First-principles data

PBE gives SnReSe4 [No. 164] a DOS within ~0.4 eV of EF of 0.505 states/eV per atom. LDA gives spinel Lu2CdS4 a harmonic average of the effective mass of holes over crystal directions of 0.398 mₑ. Measurements on ZnO (P63mc) find a highest zone-centre phonon of 552 cm⁻¹ (the silent B1 mode, at 10 K, by inelastic neutron scattering, on a single crystal). PBEsol predicts that B1 ZnO (uniaxially strained by +2% along [110], zero transverse strain) (remark: without LO-TO splitting) has a highest-frequency Γ mode without LO–TO splitting of 240 1/cm. EAM (force field) gives L10 NiCu (ε_biax = +3% in the (100) plane) a volume per atom of 12.0 Å³ per atom.